DFT results

We ran anisotropic Eliashberg theory in PBEsol on Sc$_2$TcIn (#123) and found that its superconducting critical temperature T$_c$ (anisotropic Migdal–Eliashberg) is 3.9 K.

When TbNiIn2 (Cmcm) is calculated with r2SCAN meta-GGA (remark: 4f moments left out), the total magnetic moment per atom is 0.00 Bohr magnetons per atom.

We ran r2SCAN meta-GGA on Nd$_{14}$Ti$_{15}$O$_{39}$S$_{12}$ (#35) and found that its formation energy per atom is -3.21 eV per atom.

We ran r2SCAN+rVV10 on CaInN (#129) and found that its spin polarization P of the electric current (P < 0 for minority spin) is 0.0 %, its root-mean-square Fermi speed ⟨v_F²⟩^(1/2) is 11.71 10⁵ m/s, its smallest unscreened plasma frequency for any polarisation direction is 1.39 eV, its ρ × λ is 25.3 10⁻¹⁶ Ω m², its resistivity times electron mean free path along the axis where the product is smallest is 17.4 10⁻¹⁶ Ω m² and its ρ$_{0λ}$ along the worst transport axis is 272.3 10⁻¹⁶ Ω m².

When ScOs$_2$Sb (#225) is calculated with r2SCAN+rVV10, the volume is 16.1 A^3/atom.

We ran r2SCAN meta-GGA on BiScMoO6 (Pca21) and found that its mass density is 6.48 g/cm3, its signed distance to the hull of all other phases (positive above) is 30 meV atom⁻¹ and its E$_{coh}$ is 5.62 eV per atom.

When fluorite-type CoSi2 (Fm-3m) is calculated with r2SCAN meta-GGA, the width of the hyperbolic energy window is 0.00 eV, the chroma is 13, the CIE 1976 lightness (L*) is 57, the CIELAB a* is 3, the b* is -13 and the minimum principal-axis plasma energy ħω_p,min is 6.55 eV.

Experiment gives Li2SrTa2O7 (I4/mmm) a band gap of 3.9 eV (powder, diffuse reflectance). We ran HSE06 hybrid DFT on layered perovskite Li$_2$SrTa$_2$O$_7$ (#139) and found that its calculated E$_{gap}$ is 3.72 eV.

When Nd3Te4 (I-43d) is calculated with r2SCAN+rVV10, harmonic, the r2SCAN+vdW rms vibrational amplitude of Te per Cartesian direction at 298 K is 0.100 Å.

We ran r2SCAN meta-GGA on NaAlF4 (Pnma) and found that its static dielectric constant κ is 7.0.

In experiments on Tl2TeO3 (Pban), the volume is 20.07 Å³/atom (diffraction). We ran r2SCAN+rVV10 on Tl$_2$TeO$_3$ (#14) and found that its volume is 20.1 A^3/atom.

We ran r2SCAN+U on CuNiCr2O6 (R3) and found that its volume is 9.5 A^3/atom.

We ran r2SCAN meta-GGA on Mg3In (P63/mmc) and found that its volume is 22.2 A^3/atom.

When K$_2$W$_4$O$_{13}$ (#168) is calculated with r2SCAN meta-GGA (remark: without LO-TO splitting), the highest phonon wavenumber at q = 0 (without LO–TO splitting) is 991 1/cm.

When ZrBe$_2$Ge$_2$ (#164) is calculated with r2SCAN meta-GGA, the formation energy per atom is -0.28 eV per atom.

We ran r2SCAN, of the electrons alone, at long wavelengths on Na$_4$Al$_3$Ti$_3$O$_{12}$Cl (#218) and found that its index of refraction (n) is 1.594 and its birefringence δ is 0.000.